NaAgZr2F11 (P-1): calculated and measured properties

### Volume
| source | value | notes |
|---|---|---|
| lab | 14.99 Å³/atom | diffraction |
| DFT-PBE | 15.97 Å³/atom | calculated |
| DFT-r2SCAN | 14.94 Å³/atom | calculated |